ordered GaP0.5Sb0.5 in #115, +3% isotropic strain within the (001) plane by PBEsol => energy relative to the unstrained cell 13.63 meV/atom, mean in-plane stress, positive in tension 2.842 GPa
ClCsFRb in #123 by PET-MAD-S 1.6 (machine-learned potential) => elastic constant C44 6.26 GPa, Poisson's ratio (Hill average) 0.275, longitudinal speed of sound in a polycrystal 3.032 km/s, transverse speed of sound in a polycrystal 1.689 km/s, elastic Debye temperature 172.4 K
In2GaAl2P5 in Imm2 by PBEsol => hole mass (harmonic mean over directions) 0.384 m_e
CoGe2Ni3Si2 in #6 by SevenNet-l3i5 (machine-learned potential) => shear modulus (Hill average) 45.40 GPa, Young's modulus (Hill average) 124.5 GPa
wolframite-type iron(II) tungstate, [001] axis strained uniaxially by +2% by PBE => largest spin moment on one atom 3.502 μB; vs measured: unstrained FeWO4 (P2/c): ordered moment = 4.75 μB (for Fe, 30 K, neutron powder diffraction)
ordered Sn0.5Ge0.5Se0.5Te0.5 in #25, -0.75% isotropic strain within the (001) plane by PBEsol => volume 27 Å³ per atom
titanium niobium iodide (TiNbI8) in #5 by PBE+D3(BJ) => volume 36 Å³ per atom
ordered Ba0.5Sr0.5Sb2O6 in #10 by PBE => electron effective mass 0.42 electron masses
layered rock salt sodium indate by LDA => formation energy -2.0 eV per atom
tungsten tetraboride in #71, +0.75% isotropic strain within the (001) plane by MACE-MPA-0 (machine-learned potential) => volume 9 Å³ per atom; vs measured: unstrained WB4 (P63/mmc): volume = 7.42 Å³/atom (diffraction)
ordered Hf0.25Ti0.75Si0.75Ge0.25 in #6, uniaxial ε_[001] = +2%, ε⊥ = 0 by rev-vdW-DF2 => computed band gap 0.0 eV
rock-salt VC in Fm-3m, +2% biaxial strain in the (001) plane by LDA (VWN) => density of states within about 0.2 eV of the Fermi level 0.594 states/eV per atom, mean Fermi velocity 4.492 10⁵ m/s
ordered Sn0.5Si4.5C in #8 by PBEsol => computed band gap 0.0 eV
strontium tungstate in #141 by HSE06@PBE => computed smallest direct gap 6.315 eV
ordered InGa0.5Al0.5O3 in #146, [11-20] axis strained uniaxially by -3% by MACE-MPA-0+D3(BJ) (machine-learned potential) => volume 11 Å³ per atom
WRuO4 in P-6m2 by HSE06 => largest spin moment on one atom 1.086 μB
bismuth(III) telluride in #166, +1.6% isotropic strain within the (0001) plane by PET-OMAD-S+D3(BJ) (machine-learned potential) => volume 32 Å³ per atom; vs measured: unstrained Bi2Te3 (R-3m): volume = 33.87 Å³/atom (diffraction)
ordered In0.625Ga0.375P0.375Sb0.625 in #6 by PET-OMAD-S (machine-learned potential) (remark: without LO-TO splitting) => highest zone-center phonon 310 cm⁻¹
Au3In4Sn2 intermetallic in #164 by PBE => density of states within about 0.2 eV of the Fermi level 0.345 states/eV per atom
CdClMgP in #25 by HSE06 => computed band gap 2.3 eV
AlB2-type yttrium disilicide, lattice parameters set to YGa2 values by PBEsol => elastic constant C44 32.91 GPa
cubic double perovskite BiF6KRb2 by PBEsol => density 4.168 g/cm³, mean distance to the nearest neighbour 2.490 Å, lattice constant a 9.470 Å, mean distance from the Bi site to its 6 nearest neighbours 2.243 Å; vs measured: a = 9.369 Å (diffraction)
ordered Sn0.5Ge0.5 in #44, [010] axis strained uniaxially by +2% by PBEsol => computed band gap 0.0 eV
cobalt in #225 by CHGNet 0.3.0 (machine-learned potential) => volume 11 Å³ per atom; vs measured: volume = 11.13 Å³/atom (diffraction)
ThSi in P63/mmc, -3% uniaxial strain along [0001] by LDA (remark: doubtful) => density of states within about 0.2 eV of the Fermi level 0.447 states/eV per atom, energy relative to the unstrained cell 17.67 meV/atom
rhombohedral BiFeO3 in R3c, +3.6% biaxial strain in the (0001) plane, other dimensions held by PBEsol => magnetic moment 0.0 μB per atom; vs measured: BiFeO3 (perovskite): saturation moment per atom = 0.01 μB (in a saturating field, 5 K, weak ferromagnetism of canted antiferromagnet, epitaxial film, SQUID magnetometry)
MoSbBr in P-6m2, at 1 GPa by LDA => density of states within about 0.2 eV of the Fermi level 1.026 states/eV per atom
Bi2Ge2Te5 in #8 by PBEsol => volume 33 Å³ per atom
ordered In0.75Ga0.25S, two-dimensional structure, lattice parameters set to In3GaSe4 values by PBEsol (remark: doubtful) => electron affinity 5.0 eV
Ti in Fm-3m by CHGNet 0.3.0 (machine-learned potential) => volume 17 Å³ per atom; vs measured: Ti (P63/mmc): volume = 17.66 Å³/atom (diffraction)
ordered ScIn0.5Al0.5O3 in #146, 46% unlike-species pairs, R3 ordering by SevenNet-l3i5 (machine-learned potential) => volume 11 Å³ per atom
InGaAl2N4 in Pmm2 by PBEsol => density 5.179 g/cm³, mean distance to the nearest neighbour 1.938 Å, lattice constant a 3.215 Å, lattice constant b 6.469 Å, lattice constant c 4.541 Å, mean distance from the N site to its 4 nearest neighbours 1.976 Å